DFT results

Ba2PbSrO4 (space group Cmmm); DFT-HSE06; calculated band gap 3.47 eV
tin sulfide SnS (space group I4/m, #87); r²SCAN+rVV10; calculated smallest direct gap 1.563 eV [lab value: SnS (Pnma): smallest direct gap = 1.23 eV (20 K, photoreflectance)]
(110)-oriented intermetallic Sc3TiIr4 surface (space group P4/mmm, #123), film 6.6 angstroms in thickness; DFT-PBEsol; surface energy 2.08 J/m2
Mn2SCl2 (space group C2/m, #12), neutral sulfur-on-chlorine antisite defect, cell size N_atoms = 30; DD-RSH-CAM; calculated widest gap near the Fermi level 3.198 eV; calculated gap between filled and empty levels 1.415 eV; net spin moment of the cell 1 μB; largest spin moment on one atom 4.653 μB
lithium zinc silicide Li2ZnSi (space group P63/mmc, #194); HISS; calculated band gap 0.00 eV
intermetallic CoPt3Ni3 (space group R3m, #160); DFT-PBEsol; lattice constant a 2.648 Å; lattice constant c 44.07 Å; density 15.27 g/cm³; mean distance to the nearest neighbour 2.500 Å; shortest distance between two atoms 2.410 Å
γ-InSe (space group R3m, #160), indium-site aluminum (site 2 of 2), 25% Al doping; TPSSh; calculated widest gap near the Fermi level 1.521 eV; calculated gap between filled and empty levels 1.521 eV [lab value: undoped InSe (R3m): band gap = 1.26 eV (300 K, Photoluminescence)]
Sc4RuCo3 (space group P4/mmm), Ta substituting for Sc (next to 8 Co), 1 in 16; DFT-r2SCAN (remark: doubtful); net spin moment of the cell 3.662 μB
titanium cobalt palladium antimonide Ti8Co2PdSb4 (space group C2, #5), titanium-site hafnium, on 1 of 16 sublattice sites; DFT-r2SCAN; density of states within about 0.4 eV of the Fermi level 0.846 states/eV per atom
calcium silver fluoride Ca3Ag2F8 (space group P2/m, #10), (001)-oriented surface, film 9.6 angstroms in thickness; vdW-DF3-opt1 (remark: doubtful: it includes the strain energy of another functional's geometry); surface energy 0.48 J/m2
intermetallic FeCo2Al3 (space group P4/mmm, #123); OFR2; density of states within about 0.2 eV of the Fermi level 0.560 states/eV per atom; spin polarisation near the Fermi level -53.30 %; largest spin moment on one atom 0.468 μB
intermetallic TiIr2In (space group P4/mmm, #123), neutral nitrogen interstitial defect, supercell size: 32 atoms, reference: pure elements; SOGGA11 (remark: doubtful: it includes the strain energy of another functional's geometry); formation energy 0.30 eV
tantalum sulfide Ta2S (space group P4/nmm, #129), atomically thin sheet, 1L nanosheet; r²SCAN+SOC; work function 3.78 eV
BaAg2SiSe2Te2 (space group C2, #5); SevenNet-l3i5 (machine-learned potential); bulk modulus 27 GPa
MoPt2-type WPt2, tungsten-site tin, on 1 of 9 sublattice sites; DFT-r2SCAN; density of states within about 0.4 eV of the Fermi level 0.481 states/eV per atom
scandium zirconium manganese antimonide Sc3Zr3MnSb2 (space group P-62m, #189), neutral manganese-on-zirconium antisite defect, cell size N_atoms = 27; PBEsol+DMFT; largest lasting moment of a d shell in the paramagnet 3.676 μB; largest instantaneous moment of a d shell 3.799 μB
intermetallic Au4Cu (space group C2/m, #12), neutral hydrogen interstitial defect, 30-atom cell, Au-rich growth conditions; AM05 (remark: doubtful: it includes the strain energy of another functional's geometry); formation energy 0.59 eV
TaRuGe (space group P-6m2); PET-OMAD-S (machine-learned potential); elastic constant C44 56.73 GPa; Poisson's ratio (Hill average) 0.346; longitudinal speed of sound in a polycrystal 4.957 km/s; transverse speed of sound in a polycrystal 2.403 km/s; elastic Debye temperature 325.7 K
Sb3Se2S (space group P1, #1); PET-MAD-S 1.6 (machine-learned potential) (remark: doubtful: it includes the strain energy of another functional's geometry); formation energy -0.09 eV/atom
intermetallic MoRu2Ni, slab cut parallel to the (100) plane, film thickness ca. 8 Å, Miller–Bravais indices {11-20} in the hexagonal parent, Pt substitution at the outermost Ni positions; DFT-PBEsol; mean distance to the nearest neighbour 2.551 Å; height between the outermost atoms 6.917 Å; distance from a replaced site to the nearest atom of the rest of the film 2.580 Å
CrSe2 (space group P-3m1); rev-vdW-DF2; lattice constant a 3.487 Å; lattice constant c 5.633 Å; density 5.876 g/cm³; mean distance to the nearest neighbour 2.479 Å; mean distance from Cr to its 6 nearest neighbours 2.479 Å [lab value: a = 3.399, c = 5.915 Å (octahedral coordination)]
perovskite RbUO3; DFT-HSE06; largest spin moment on one atom 1.072 μB [lab value: ordered moment = 0.2 μB (for U, low-temperature neutron powder diffraction)]
GeS (space group P63mc, #186), atomically thin sheet, 1L nanosheet; DFT (LDA); cleavage energy 0.35 J/m2
(110)-oriented intermetallic MoMnFeAl surface (space group F-43m, #216), film 4.1 angstroms in thickness; DFT-r2SCAN (remark: doubtful); surface energy 2.07 J/m2
hafnium zirconium nitride HfZr5N5 (space group P-1, #2); DFT-r2SCAN; lattice constant a 4.589 Å; lattice constant b 5.618 Å; lattice constant c 6.453 Å
TaRhAl2 (space group P4/mmm), Ti substituting for Ta, 1 in 8; SevenNet-0 (machine-learned potential) (remark: doubtful: it relaxed to a cell whose proportions differ from the given one's by over 8%); substitution energy -0.24 eV
(101)-oriented YGeS surface (space group P4/nmm, #129), film 17.2 angstroms in thickness; DFT-r2SCAN (remark: doubtful); density of states within about 0.2 eV of the Fermi level 0.260 states/eV per atom
A15 Nb3Al (space group Pm-3n, #223), aluminum-site lithium, 12.5% Li doping; DFT-HSE06; density of states within about 0.4 eV of the Fermi level 0.963 states/eV per atom
(010)-oriented CuPS surface (space group Pnma, #62), film 8.8 angstroms in thickness; DFT-HSE06; calculated band gap 0.00 eV
GdBiO4 (space group P21/c); DFT-HSE06; calculated band gap 2.01 eV
tungsten indium oxide WInO4 (space group P21/c, #14), (001)-oriented surface, film 8.0 angstroms in thickness; DFT-HSE06 (remark: doubtful: it includes the strain energy of another functional's geometry); surface energy 0.80 J/m2
SrIrNiZn (space group R3m), neutral Ni interstitial, 32-atom cell; DFT-PBEsol; density of states within about 0.4 eV of the Fermi level 0.717 states/eV per atom